Computed values

According to DFT (PBEsol), γ-copper(I) iodide (F-43m) (remark: doubtful) has a mean electronic dielectric constant ε_∞ of 6.646. As measured, it has an electronic permittivity of 5.5 (optical dielectric constant).

According to DFT (PBEsol), wurtzite zinc telluride (remark: doubtful) has a mean electronic dielectric constant ε_∞ of 8.817. When ZnTe (zincblende, F-43m) is measured, the electronic permittivity is 7.3.

According to DFT (PBE), As1 Co4 Sb3 Zr4 (P-43m) (remark: doubtful) has a mean electronic dielectric constant ε_∞ of 18.73 and a long-wavelength index of refraction (isotropic average) of 4.328.

At the DFT (PBE) level, In1 N2 Y1 (P4/nmm) (+0.75% biaxial strain in the (001) plane) (remark: doubtful) shows a mean electronic dielectric constant ε_∞ of 9.981.

At the DFT (PBEsol) level, CaTiO3 (Amm2) shows a mean electronic dielectric constant ε_∞ of 5.745 and a long-wavelength index of refraction (isotropic average) of 2.397. In experiments on CaTiO3 (Pnma), the electronic permittivity is 5.7 (single crystal, infrared reflectivity fit). In experiments on CaTiO3 (perovskite, orthorhombic, Pnma), the refractive index is 2.38 (at 589 nm).

According to PBE+D3(BJ), Ag1 Cl2 Cu1 (P-4m2) (remark: doubtful) has a mean electronic dielectric constant ε_∞ of 5.321 and a long-wavelength index of refraction (isotropic average) of 2.307.

According to DFT (PBEsol), Be1 Li1 N1 (P21/c) has a mean electronic dielectric constant ε_∞ of 4.538 and a long-wavelength index of refraction (isotropic average) of 2.130.

According to DFT (r2SCAN), zinc blende boron nitride has a mean electronic dielectric constant ε_∞ of 4.454, a long-wavelength index of refraction (isotropic average) of 2.111 and a n_e − n_o of 0.000. Experiment gives BN (F-43m) an electronic permittivity of 4.5 (cubic, 300 K) and a refractive index of 2.117 (zincblende, visible range). Experiment gives BN (hexagonal layered (hBN), P63/mmc) a size of the birefringence of 0.9 (single crystal, at 250 nm, optically negative, imaging spectroscopic ellipsometry).

According to DFT (PBE), Ca2 S3 Se1 Zn2 (P3m1) has a mean electronic dielectric constant ε_∞ of 5.045, a long-wavelength index of refraction (isotropic average) of 2.246 and a lowest ω_opt(Γ) (< 0 if imaginary) of 12.27 cm⁻¹.

At the r²SCAN+D3(BJ) level, Al3 Ga1 O6 (R-3) shows a mean electronic dielectric constant ε_∞ of 3.155, a long-wavelength index of refraction (isotropic average) of 1.776 and a n_e − n_o of -0.073.

At the DFT (PBEsol) level, AlTaO4 (I-4m2) shows a mean electronic dielectric constant ε_∞ of 4.457, a long-wavelength index of refraction (isotropic average) of 2.111 and a n_e − n_o of 0.005.

According to DFT (PBE), gallium phosphide (+0.8% biaxial strain in the (001) plane) has a mean electronic dielectric constant ε_∞ of 10.74 and a long-wavelength index of refraction (isotropic average) of 3.277. Measurements on unstrained GaP (F-43m) find a refractive index of 3.45 (at 560 nm). Measurements on unstrained GaP (cubic, F-43m) find an electronic permittivity of 9.1.

At the DFT (PBEsol) level, layered hexagonal aluminum nitride (started as P63/mmc) shows a mean electronic dielectric constant ε_∞ of 4.667. Experimentally, AlN (P63mc) has an electronic permittivity of 4.6.

At the DFT (PBEsol) level, ScAlN2 (P4/mmm) (+2.4% biaxial strain in the (100) plane, other dimensions held) (remark: doubtful) shows a mean electronic dielectric constant ε_∞ of 10.24.

According to RPBE, rock-salt CsCl (Fm-3m) has a mean electronic dielectric constant ε_∞ of 2.209. Experiment gives CsCl (CsCl type, Pm-3m) an electronic permittivity of 2.6 (infrared reflectivity oscillator fit).

At the DFT (r2SCAN) level, HTaO3 (R-3c) shows a mean electronic dielectric constant ε_∞ of 5.977, a long-wavelength index of refraction (isotropic average) of 2.445 and a n_e − n_o of -0.038.

According to DFT (PBEsol), As1 Mg3 P1 (Pmm2) (-3% biaxial strain in the (010) plane) (remark: doubtful) has a mean electronic dielectric constant ε_∞ of 8.122.

According to PBE+D3(BJ), Al4Te2SeS (P3m1) (+0.8% biaxial strain in the (0001) plane) (remark: doubtful) has a mean electronic dielectric constant ε_∞ of 7.686.

At the AM05 level, ThPtSn (F-43m) (remark: doubtful) shows a mean electronic dielectric constant ε_∞ of 25.14 and a long-wavelength index of refraction (isotropic average) of 5.013.

According to DFT (PBEsol), rutile titanium dioxide (P42/mnm) has a mean electronic dielectric constant ε_∞ of 7.950 and a long-wavelength index of refraction (isotropic average) of 2.820. Experiment gives it an electronic permittivity of 7.3 (rutile, square of refractive index) and a refractive index of 2.6 (rutile, single crystal, at 1000 nm).

According to DFT (PBE), Ba1 Cd1 F1 P1 (P4/nmm) (remark: doubtful) has a mean electronic dielectric constant ε_∞ of 7.178 and a long-wavelength index of refraction (isotropic average) of 2.679.

At the PBE+D2 level, stishovite (SiO2) (P42/mnm) shows a mean electronic dielectric constant ε_∞ of 3.448. In experiments on SiO2 (α-quartz, P3121), the electronic permittivity is 2.4.

According to DFT (PBEsol), Al8P3As5 (Pm) (-3.6% uniaxial strain along [001]) (remark: doubtful) has a mean electronic dielectric constant ε_∞ of 9.048 and a long-wavelength index of refraction (isotropic average) of 3.008.

At the DFT (LDA) level, tausonite (strontium titanate) shows a mean electronic dielectric constant ε_∞ of 6.287. Experiment gives it an electronic permittivity of 5.1 (cubic perovskite, single crystal, ellipsometry).